Formula, Space group, Case, Method, Remark, Result, measured
Ag2Au, I4/mmm, -, MACE-MPA-0 (machine-learned potential), -, minimum optical phonon frequency ω_min at the Γ point (imaginary modes negative) 70.66 cm-1, -
VZrCN, P4/nmm, -, MACE-MPA-0 (machine-learned potential), -, single-crystal elastic constant C44 90.03 GPa; ν_H 0.294; aggregate compressional wave velocity V_P 8.187 km s⁻¹; aggregate shear-wave velocity V_S 4.424 km s⁻¹; Debye temperature from elastic wave velocities 661.7 K, -
Sc3ZnGa2, P4/mmm, -, PET-OMat-S (machine-learned potential), -, single-crystal elastic constant C44 72.53 GPa; ν_H 0.304; aggregate compressional wave velocity V_P 4.912 km s⁻¹; aggregate shear-wave velocity V_S 2.607 km s⁻¹; Debye temperature from elastic wave velocities 325.9 K, -
Ba2AuP, Fm-3m, -, r2SCAN+SOC, -, electron effective mass 0.17 mₑ, -
Ga3AlNAs3, Pm, +1% biaxial strain in the (001) plane, r2SCAN, -, cell volume per atom 19.5 Å³ per atom, -
Al2BP3, P3m1, -, vdW-DF-cx, -, theoretical smallest valence-to-conduction band gap at the same k-point 1.244 eV, -
Be2Zn4S2TeSe3, C2, -, PET-MAD-S 1.6 (machine-learned potential), -, K_0 67 GPa, -
RuTiAl, I4mm, -, PBEsol, -, cell volume per atom 14.4 Å³ per atom, -
LaPdGa, Imm2, -, r2SCAN, -, cell volume per atom 22.0 Å³ per atom, -
Ba2Mg2P2O, I4/mmm, -, MACE-MPA-0 (machine-learned potential), -, single-crystal elastic constant C44 26.06 GPa; ν_H 0.225; aggregate compressional wave velocity V_P 4.625 km s⁻¹; aggregate shear-wave velocity V_S 2.755 km s⁻¹; Debye temperature from elastic wave velocities 323.0 K, -
MoNi, Pmma, -, PET-OMAD-S (machine-learned potential), -, minimum optical phonon frequency ω_min at the Γ point (imaginary modes negative) 75.93 cm-1, -
Ga2AlAs3, I-4m2, -, r2SCAN0, -, theoretical bandgap energy 2.56 eV, -
RbNaCdF6, P312, -, WC, "doubtful: a missing or small moment may come from starting with too little spin, or none", formation energy from the elements -1.86 eV atom⁻¹, -
Ba2Y2O5, C2/m, -4.5% uniaxial strain along [100], PBEsol, -, total (electronic + ionic) dielectric constant 17.0, -
Ag2CdSiS4, I-42m, -, HISS, -, directional harmonic mean hole mass ⟨1/m_h*⟩⁻¹ 0.957 mₑ; shear modulus (VRH average) 20.29 GPa; E_VRH 55.04 GPa; single-crystal elastic constant C11 82.86 GPa; single-crystal elastic constant C12 57.05 GPa; single-crystal elastic constant C13 53.04 GPa, -
Cs4Au2BiSb, Amm2, -, HSE06, -, theoretical smallest valence-to-conduction band gap at the same k-point 1.515 eV; directional harmonic mean hole mass ⟨1/m_h*⟩⁻¹ 1.266 mₑ; shear modulus (VRH average) 4.33 GPa; E_VRH 11.65 GPa; ν_H 0.346; aggregate compressional wave velocity V_P 1.765 km s⁻¹, -
TiAl3-type Pd3In, -, +2% biaxial strain in the (110) plane, PET-OMAD-S (machine-learned potential), -, cell volume per atom 15.9 Å³ per atom, -
3R-niobium disulfide, -, -, r2SCAN+D3(BJ), -, cell parameter a 3.332 Å; c-axis length 18.18 Å; mass density 4.473 g/cc; mean nearest-neighbour (NN) spacing 2.472 Å; d_min(Nb–first shell) 2.470 Å; distance from niobium to the furthest atom in its first coordination sphere 2.474 Å, "a = 3.33, c = 17.81 Å (rhombohedral), density 4.4 g/cm³ (rhombohedral, 298 K)"
CaPdGa2Sn, I4mm, on the lattice of CaPdGa2Ge, PET-OMat-S (machine-learned potential), -, minimum optical phonon frequency ω_min at the Γ point (imaginary modes negative) 57.45 cm-1, -
SrMgAg5, I-4m2, "+1.5% uniaxial strain along [001], other dimensions held", mBEEF, -, DOS within ~0.2 eV of E_F 0.368 states/eV per atom, -
InMg5, P4/mmm, -, HSE06, -, minimum optical phonon frequency ω_min at the Γ point (imaginary modes negative) 57.22 cm-1, -
chalcopyrite cadmium silicon phosphide, -, -, r2SCAN, -, minimum optical phonon frequency ω_min at the Γ point (imaginary modes negative) 69.37 cm-1; mean high-frequency relative permittivity 9.607; polarization-averaged long-wavelength refractive index 3.099, "refractive index 3.379 (at 632.8 nm, along c, 300 K)"
CsRbAuSb, P2_1/m, -, r2SCAN, doubtful, mean high-frequency relative permittivity 6.421; polarization-averaged long-wavelength refractive index 2.534, -
AgGeNO, Pmmn, -, mTASK, -, DOS within ~0.2 eV of E_F 0.127 states/eV per atom, -
PtNi2Cu3, P-6m2, -, PBEsol, -, minimum optical phonon frequency ω_min at the Γ point (imaginary modes negative) 46.57 cm-1, -
RbMg4Sb3, R-3m, -, HSE06, -, theoretical smallest valence-to-conduction band gap at the same k-point 1.313 eV, -
Al4InP4Sb, I-4, -, PBEsol, -, directional harmonic mean hole mass ⟨1/m_h*⟩⁻¹ 0.292 mₑ; shear modulus (VRH average) 38.96 GPa; E_VRH 99.60 GPa; single-crystal elastic constant C11 118.4 GPa; single-crystal elastic constant C12 48.27 GPa; single-crystal elastic constant C13 57.58 GPa, -
Sn2PtSe6, P-31m, +0.75% biaxial strain in the (0001) plane, r2SCAN+rVV10, -, strain along the (0001) plane normal -0.811 %, -
ZnAlBO4, I-4, +1.6% biaxial strain in the (001) plane, r2SCAN, -, minimum optical phonon frequency ω_min at the Γ point (imaginary modes negative) 178.7 cm-1; mean high-frequency relative permittivity 2.986; polarization-averaged long-wavelength refractive index 1.728; n_e − n_o -0.014, -
MoW3O12, Pm, -, HSE06, -, cell volume per atom 13.9 Å³ per atom, -
chalcopyrite zinc tin arsenide, -, -, mBEEF, -, cell volume per atom 25.5 Å³ per atom, volume 25.04 Å³/atom (diffraction)
GaAl3N2Bi2, Cmm2, on the lattice of GaAl3N2Sb2, PBEsol, -, DOS within ~0.2 eV of E_F 0.235 states/eV per atom, -